Calculated properties

1. V2SSe3 [P3m1], biaxial ε_∥ = +2%, (0001) plane: optB86b-vdW density of states N(E) averaged over approximately E_F ± 0.2 eV 0.437 states/eV per atom, spin polarization around the Fermi energy -42.34 %, largest on-site spin moment 0.863 μB
2. Bi2Se2ICl [Pmn2_1], in the unit cell of Bi2S2ICl: r2SCAN+D3(BJ) mean nearest-neighbour distance 2.835 angstrom, average nearest-neighbor distance at the 3-coordinate Se site 2.790 angstrom
3. Na3LiCl4 [P-43m]: MACE-MPA-0 (machine-learned potential) bulk modulus B 19 GPa
4. β-yttrium pyrosilicate: SevenNet-l3i5 (machine-learned potential) average volume per atom 13.4 Å3/atom [expt.: volume = 12.92 Å³/atom (280 K, diffraction)]
5. LaCuOS [P4/nmm], -3% uniaxial strain along [110]: PET-MAD-S 1.6 (machine-learned potential) E_strain 5.842 meV per atom, σ (uniaxial, tension positive) -3.791 GPa
6. In2GaAlAs4 [P3m1]: PBE C44 24.96 GPa
7. B3AlP2Sb2 [Amm2], [100], [010] shear strain component = +5.4%: r²SCAN density of states N(E) averaged over approximately E_F ± 0.2 eV 0.145 states/eV per atom, E_strain 7.061 meV per atom, τ_shear 2.551 GPa
8. MgCdZn2O4 [Cm], biaxial ε_∥ = +1%, (001) plane: PBE harmonic average of the effective mass of holes over crystal directions 0.582 m_0, E_strain 0.939 meV per atom, half-trace of the in-plane stress tensor (compression negative) 1.402 GPa
9. LaAgTi2O6 [P4/mmm], biaxial ε_∥ = +3.6%, (001) plane: PBE (remark: doubtful) electron effective mass m* 0.71 m_0
10. PdIrGe [P6_3/mmc]: PBE (remark: doubtful: it includes the strain energy of another functional's geometry) formation energy per atom -0.05 eV per atom
11. PbGeO2 [P4/nmm]: HSEsol calculated minimum direct band gap 2.368 eV
12. zirconium dioxide (ZrO2) [Pca2_1]: PBE0@PBE calculated electronic band gap 6.60 eV [expt.: ZrO2 (phase not stated): band gap = 5.8 eV]
13. diniobium carbide (Nb2C) [Fd-3m]: PET-OMAD-S (machine-learned potential) (remark: doubtful: the cell is unstable against strain in DFT) C11 152.9 GPa, C12 192.1 GPa, C44 71.13 GPa
14. fcc rhodium metal: optB88-vdW average volume per atom 14.2 Å3/atom [expt.: volume = 13.75 Å³/atom (diffraction)]
15. MoCu [P4/nmm]: PET-OMat-S (machine-learned potential) average volume per atom 14.1 Å3/atom
16. Sc2O2Se [I4/mmm]: PBE (remark: without LO-TO splitting) highest phonon wavenumber at q = 0 (without LO–TO splitting) 583 cm^-1
17. ScBN2 [P3m1], in the unit cell of AlBN2: LDA calculated minimum direct band gap 1.954 eV
18. ScVAs2 [R-3m], biaxial ε_∥ = +1.6%, (0001) plane: PBE density of states N(E) averaged over approximately E_F ± 0.2 eV 0.926 states/eV per atom, ⟨v_F⟩ 2.125 10⁵ m/s, spin polarization around the Fermi energy 76.79 %, largest on-site spin moment 1.613 μB
19. W2TeO9 [Cmmm]: PBE longest W bond length in the first coordination shell 1.920 angstrom
20. MgCu2TiO4 [P-6m2]: rigid-ion Morse (force field) average volume per atom 10.2 Å3/atom
21. GeSb2Te4, sheet: HSE06 (remark: doubtful) ionisation energy 4.70 eV
22. BiSb3Se3Te3 [Cm]: LDA (remark: doubtful: it includes the strain energy of another functional's geometry) formation energy per atom -0.15 eV per atom
23. IrPtSi2 [Pmn21]: r²SCAN (remark: doubtful: it includes the strain energy of another functional's geometry) formation energy per atom -0.77 eV per atom
24. TaAsO [P21/c]: SCAN (remark: doubtful: it includes the strain energy of another functional's geometry) formation energy per atom -1.36 eV per atom
25. Y3ScCu4 [Im-3m], +1.5% biaxial strain in the (001) plane: PBE density of states N(E) averaged over approximately E_F ± 0.2 eV 0.669 states/eV per atom, E_strain 3.098 meV per atom, half-trace of the in-plane stress tensor (compression negative) 1.713 GPa
26. CuAl7 [C2/m], at 1.5 GPa: PBE density of states N(E) averaged over approximately E_F ± 0.2 eV 0.370 states/eV per atom
27. SbGaNAs [R3m]: PBE average volume per atom 21.7 Å3/atom
28. Li2O [Pn-3m]: LDA average volume per atom 11.3 Å3/atom [expt.: Li2O (Fm-3m): volume = 8.22 Å³/atom (diffraction)]
29. RuCoNiSi6 [P3m1], biaxial ε_∥ = +0.75%, (0001) plane: LDA (remark: doubtful) strain perpendicular to the (0001) plane -0.540 %
30. Al4O3 [P2_1/m]: PBE+D3(BJ) ρ_calc 3.041 g/cm3, mean nearest-neighbour distance 1.929 angstrom, a 6.735 angstrom, b-axis length 2.832 angstrom, unit-cell edge length c 9.063 angstrom, conventional unit cell angle β 99.90 degrees
31. 8H-zinc sulphide, +1.5% strain along [0001], no Poisson relaxation: PBE+U calculated electronic band gap 2.25 eV [expt.: unstrained ZnS (8H, P63mc): band gap = 3.83 eV]
32. Mg5Cd3S8 [P222], -0.5% uniaxial strain along [100]: PBEsol average volume per atom 23.3 Å3/atom